Computed values

Calculations on HfAg<sub>5</sub>Sn<sub>2</sub> [Pmm2] with DFT (r2SCAN) yield a longest distance from Hf to its first shell of neighbours of 3.281 Å.

In the lab, NiFe (P4/mmm) shows a volume of 11.49 Å³/atom (diffraction). With DFT (r2SCAN), we obtain for L10 NiFe [P4/mmm] a volume of 11.2 Å³/atom.

With SevenNet-0 (machine-learned potential), we obtain for NbMo<sub>2</sub>CN<sub>2</sub> [P3m1] a shear modulus (Hill average) of 106.3 GPa, a Young's modulus (Hill average) of 285.8 GPa, an elastic constant C11 of 432.3 GPa, an elastic constant C12 of 259.9 GPa, an elastic constant C13 of 184.8 GPa and an elastic constant C33 of 647.4 GPa.

Calculations on ordered Al<sub>0.5</sub>Ga<sub>0.5</sub>N [P3m1] with DFT (PBE) yield an elastic constant C33 of 367.4 GPa, an elastic constant C44 of 96.95 GPa, a Poisson's ratio (Hill average) of 0.246, a Vickers hardness (empirical estimate) of 16.92 GPa, a longitudinal speed of sound in a polycrystal of 8.485 km/s and a transverse speed of sound in a polycrystal of 4.923 km/s.

With DFT (PBE), we obtain for PrFe<sub>6</sub>Si<sub>6</sub> [P6/mmm] a lattice constant a of 4.983 Å and a lattice constant c of 7.925 Å.

With DFT (PBEsol), we obtain for Si<sub>3</sub>As<sub>4</sub> [I-43d] (remark: doubtful: it includes the strain energy of another functional's geometry) an energy of formation of 0.15 eV/atom.

Calculations on a 2D form of Hf<sub>3</sub>TaS<sub>6</sub>Se<sub>2</sub> (+6% in-plane biaxial strain) with PBE+rVV10L yield a work function of 5.10 eV.

Calculations on zinc silicon nitride (ZnSiN<sub>2</sub>) [P-6m2] with SevenNet-0 (machine-learned potential) (remark: without LO-TO splitting) yield a top optical phonon of 612 cm-1.

Calculations on Sr<sub>2</sub>TiSnO<sub>6</sub> [P4/mmm] (at 2.5 gigapascals) with DFT (PBEsol) yield a change in volume of -1.409 %.

Calculations on La<sub>4</sub>Y<sub>2</sub>O<sub>9</sub> [C2/m] (ε<sub>biax</sub> = -2.25% in the (100) plane, all other strains zero) with DFT (PBEsol) yield a mean electron mass of 1.22 m_e.

Calculations on CaSnTi<sub>2</sub>O<sub>6</sub> [P4/mmm] with revTPSS yield a calculated band gap of 1.62 eV.

Calculations on ordered CdTe<sub>0.5</sub>Se<sub>0.5</sub> [Cm] (uniaxial strain ε = +3% along [010]) with bond-order (force field) yield an energy relative to the unstrained cell of 4.267 meV/atom and a uniaxial stress, positive in tension of 1.480 GPa.

Calculations on Nb<sub>4</sub>Ge<sub>3</sub>C [P-43m] with revTPSS yield a density of states within about 0.2 eV of the Fermi level of 0.717 states/eV per atom.

Calculations on Pb<sub>9</sub>TiO<sub>11</sub> [P4] with hybrid DFT (HSE06) yield a calculated band gap of 2.45 eV.

With DFT (PBE), we obtain for AuScZn<sub>2</sub> [Fm-3m] a lowest optical phonon at the zone centre (negative if imaginary) of 104.2 cm⁻¹.

With Stillinger-Weber (force field), we obtain for ordered ZnS<sub>0.5</sub>Se<sub>0.25</sub>Te<sub>0.25</sub> [P3m1] an elastic constant C44 of 30.60 GPa, a Poisson's ratio (Hill average) of 0.327, a longitudinal speed of sound in a polycrystal of 5.495 km/s, a transverse speed of sound in a polycrystal of 2.785 km/s and an elastic Debye temperature of 326.6 K.

Experiment gives unstrained SnSe2 (P-3m1) a = 3.811, c = 6.137 Å (powder X-ray diffraction). Experiment gives unstrained SnSe2 (trigonal, P-3m1) a density of 6.01 g/cm³. Calculations on CdI2-type stannic selenide (+2% (0001) biaxial strain) with PBE+D3(BJ) yield a lattice constant a of 3.911 Å, a lattice constant c of 5.849 Å, a density of 5.928 g/cm³, a mean distance to the nearest neighbour of 2.748 Å, a shortest distance from Sn to its first shell of neighbours of 2.748 Å and a longest distance from Sn to its first shell of neighbours of 2.748 Å.

With revPBE+D3(BJ), we obtain for a 2D form of boron monophosphide (BP) a mean in-plane Young's modulus of the sheet of 140.1 N/m.

As measured, CaTiO3 (Pnma) has a volume of 11.18 Å³/atom (diffraction). Calculations on cubic calcium titanium trioxide [Pm-3m] with DFT (PBEsol) yield a volume of 11.4 Å³/atom.

With DFT-LDA, we obtain for CrCoAs [P4/nmm] a density of 8.561 g/cm³, a mean distance to the nearest neighbour of 2.335 Å, a lattice constant a of 3.513 Å, a lattice constant c of 5.841 Å and a mean distance from the Cr site to its 9 nearest neighbours of 2.553 Å.

Calculations on Pb5STe4 [I4/mmm] with DFT (r2SCAN) (remark: doubtful: it includes the strain energy of another functional's geometry) yield an energy of formation of -0.52 eV/atom.

Calculations on ScInGa2O6 [P-3m1] with DFT (PBE) yield a hole mass (harmonic mean over directions) of 2.148 m_e, a shear modulus (Hill average) of 76.56 GPa, a Young's modulus (Hill average) of 200.1 GPa, an elastic constant C11 of 268.8 GPa and an elastic constant C12 of 136.1 GPa.

With DFT-LDA, we obtain for Ni<sub>5</sub>AuZn<sub>6</sub> [Pmmm] (ε<sub>biax</sub> = +3% in the (100) plane, all other strains zero) a density of states within about 0.4 eV of the Fermi level of 0.385 states/eV per atom, an energy relative to the unstrained cell of 25.78 meV/atom and a mean in-plane stress, positive in tension of 10.77 GPa.

When unstrained PdSi (B31, Pnma) is measured, the band gap is 0 eV (a metal, no gap). Calculations on MnP-type palladium monosilicide (+2.4% (010) biaxial strain) with DFT (PBE) yield a calculated band gap of 0.00 eV.